Crystal  Symmetry  System  Functional  Result  experimental value
Sr<sub>2</sub>HfSnO<sub>6</sub>(100) slab  I4/m, no. 87  11.4 Å film  MACE-MPA-0+D3(BJ) (machine-learned potential)  surface formation energy 1.50 J m-2  -
L21 Ni<sub>2</sub>MnIn  -  -  AM05  D(E) averaged from about 0.2 eV below to about 0.2 eV above E<sub>F</sub> 0.691 states/eV per atom; Fermi velocity averaged over the Fermi surface 4.643 10⁵ m/s; spin polarization P close to the Fermi level -33.73 %; max. atomic spin moment m<sub>s</sub> 3.550 μ_B  ordered moment 3.7 μB (for Mn, 15 K, XMCD)
InBNSb  P3m1, no. 156  Be<sub>B</sub> defect, 1 in 9  DFT-PBEsol  lattice constant a 3.602 Å; lattice constant c 6.139 Å; mean dopant–nearest-neighbour distance 1.627 Å; change in average atomic volume 0.609 %  -
ordered Sc<sub>0.375</sub>Ga<sub>0.125</sub>Al<sub>0.5</sub>N  R-3m, no. 166  -  DFT-PBE  lattice constant a 6.049 Å; lattice constant c 14.83 Å  -
alpha-cristobalite germanium oxide(001) slab  P4<sub>1</sub>2<sub>1</sub>2, no. 92  14.4 Å film  DFT-PBEsol  surface formation energy 1.54 J m-2  -
PAsO4  Pnma  sheet, 1 layer  r²SCAN+D3(BJ)  CBM depth below vacuum 4.16 eV  -
ordered Hf<sub>0.2</sub>Zr<sub>0.8</sub>N  Immm, no. 71  -  vdW-DF  D(E) averaged from about 0.2 eV below to about 0.2 eV above E<sub>F</sub> 0.299 states/eV per atom  -
MgZnF4  Cmmm  (100) surface, 13.4 Å film  HSE06@PBE  CBM depth below vacuum 4.26 eV  -